Calculated properties

HSE06 gives Rb3TeH (Pm-3m) a computed band gap of 3.41 eV.

PBEsol gives TlAsF6 (R-3) (under biaxial strain of +3% in the (11-20) plane) (remark: doubtful: two programs disagree under PBEsol) a computed band gap of 4.84 eV.

CAM-B3LYP gives LaBi2O4Br (P4/mmm) a computed band gap of 4.85 eV.

GW (G₀W₀@HSE06) gives MgSnBr6 (R-3) (biaxially strained by +3% in the (0001) plane, cell otherwise fixed) a computed band gap of 3.16 eV.

TM predicts that Pb2Ga2O5 (Ima2) has a computed band gap of 0.95 eV.

HISS gives YScSb2O8 (I-4m2) a computed band gap of 5.41 eV.

PBEsol+DMFT predicts that ReFeB2 (Amm2) has a computed band gap of 0.00 eV.

HSE06 gives chalcopyrite ZnSnP2 (I-42d) (uniaxial [001] strain of +0.8%) a computed band gap of 1.64 eV. In the lab, unstrained ZnSnP2 (I-42d) shows a band gap of 1.45 eV (298 K).

HISS gives MnAlGe (I4mm) (on the lattice of MnAlSi) a computed band gap of 2.50 eV. Experiment gives unstrained MnAlGe (P4/nmm) a band gap of 0 eV (metallic, no gap).

PBEsol gives ScIr2In (P4/mmm) a computed band gap of 0.00 eV.

HSE06 predicts that RuIr3 (Cmmm) has a computed band gap of 0.00 eV.

DD-RSH-CAM predicts that Mg3CdZn2Se6 (P1) has a computed band gap of 3.43 eV.